{"compound": "rock-salt ZrN", "system": "S-on-N substitution, site fraction 1/16", "method": "SCAN", "remark": "doubtful: it includes the strain energy of another functional's geometry", "substitution energy E_sub [eV]": 2.4}
{"compound": "WHfS2Se2", "space_group": "P3m1", "system": "neutral Se vacancy (next to 3 Hf), 24-atom cell, from the pure elements", "method": "LDA", "remark": "doubtful: it includes the strain energy of another functional's geometry", "energy of formation [eV]": 2.1}
{"compound": "cubic perovskite BaNbO3", "space_group": "Pm-3m, no. 221", "method": "GGA-PBEsol", "average DOS within approximately ±0.4 eV of the Fermi level [states/eV per atom]": 0.243}
{"compound": "SrRuO3", "space_group": "Imma, no. 74", "system": "N-on-O substitution (5-fold site), site fraction 1/18", "method": "WC", "remark": "doubtful: it includes the strain energy of another functional's geometry", "substitution energy E_sub [eV]": 2.0}
{"compound": "ordered InTe0.5Se0.5", "space_group": "P4/mmm, no. 123", "system": "neutral Te-site vacancy, relative to the pure elements, supercell of 32 atoms", "method": "r²SCAN", "remark": "doubtful: it includes the strain energy of another functional's geometry", "energy of formation [eV]": 1.2}
{"compound": "(11-20) Cs2HF surface", "space_group": "R-3m, no. 166", "system": "film thickness 6.6 Å", "method": "PBEsol+D3(BJ)", "ionization potential [eV]": 3.1}
{"compound": "(10-10) anti-NiAs-type NbN surface", "system": "film thickness 5.1 Å", "method": "GGA-PBE", "average DOS within approximately ±0.2 eV of the Fermi level [states/eV per atom]": 0.779}
{"compound": "WVS2Se2", "space_group": "P3m1", "method": "r2SCAN+rVV10", "average DOS within approximately ±0.4 eV of the Fermi level [states/eV per atom]": 0.155, "spin polarization P close to the Fermi level [%]": -36.77, "largest on-site spin moment [μB]": 0.978}
{"compound": "(001) scheelite LaNbO4 surface", "system": "film thickness 11.5 Å", "method": "GGA-PBEsol", "calculated lowest direct bandgap [eV]": 3.984, "lab value": "LaNbO4 (C2/c): optical gap = 4.35 eV (from a fit that allows for excitons, at an unstated temperature, by diffuse reflectance, on a powder)"}
{"compound": "Ti2SiGe", "space_group": "P21/m", "method": "GGA-PBEsol", "average DOS within approximately ±0.4 eV of the Fermi level [states/eV per atom]": 0.451}
{"compound": "(100) Cs2S3 surface", "space_group": "Cmc21, no. 36", "system": "film thickness 7.6 Å", "method": "GGA-PBE", "remark": "doubtful: it includes the strain energy of another functional's geometry", "γ_surf [J m⁻²]": 0.2}
{"compound": "SnPb2SiO8", "space_group": "P2, no. 3", "method": "GGA-PBE", "volume [Å³ per atom]": 12}
{"compound": "HfTiZr2Si4O16", "space_group": "C2, no. 5", "system": "neutral O-site vacancy (site 3 of 8), relative to the pure elements, supercell of 24 atoms", "method": "r2SCAN+D3(BJ)-ATM", "energy of formation [eV]": 6.1}
{"compound": "(001) AgCu2Sn surface", "space_group": "Cmcm, no. 63", "system": "film thickness 4.4 Å", "method": "GGA-PBEsol", "avg. NN distance r_NN [Å]": 2.630, "distance between the top and bottom atomic planes of the slab [Å]": 2.609, "closest atom–atom distance [Å]": 2.553}
{"compound": "YSc4AlIn2N8", "space_group": "Pm", "method": "GGA-PBEsol", "average bond length from In to its 6 closest atoms [Å]": 2.296, "average bond length from Al to its 6 closest atoms [Å]": 2.179}
{"compound": "(110) α-Ta surface", "system": "film thickness 9.3 Å", "method": "r²SCAN", "average DOS within approximately ±0.2 eV of the Fermi level [states/eV per atom]": 1.228}